First-principles data

| compound | symmetry | case | method | remark | volume [Å³ per atom] | experimental value |
|---|---|---|---|---|---|---|
| Au$_3$Pd | I4/mmm | ε_[001] = +1.5%, uniaxial | EAM (force field) | - | 16.4 | - |
| GeS2 | Ibam | - | rVV10 | - | 25.9 | GeS2 (I-42d): volume 22.88 Å³/atom (diffraction) |
| Mg$_3$YSi$_2$ | P6/mmm | - | GGA-PBEsol | - | 20.2 | - |
| CrMnSe2 | P4/mmm | - | r²SCAN | - | 19.7 | - |
| SnPbSi6 | R3m | - | DFT-LDA | - | 23.1 | - |
| AlNiRhRu | F-43m | - | GGA-PBE | doubtful | 13.2 | - |
| Zn$_2$CdMg$_3$O$_6$ | P3m1 | - | r²SCAN | - | 12.5 | - |
| Cd$_2$SSe | P3m1 | (0001) plane strained biaxially by +1.5% | PBE+D4 | - | 27.4 | - |
| NiPtTi$_2$Si$_4$ | Pm | - | GGA-PBEsol | - | 14.5 | - |
| CdZnSn2O6 | R3 | -0.5% biaxial strain in the (0001) plane | SevenNet-0 (machine-learned potential) | - | 12.7 | - |
| AlMn$_2$ErAs | I4mm | - | SevenNet-0 (machine-learned potential) | - | 16.5 | - |
| SnSi$_2$O$_6$ | C2 | ε_[001] = +2%, uniaxial | rigid-ion Morse (force field) | doubtful: it relaxed to a cell whose proportions differ from the given one's by over 8% | 15.1 | - |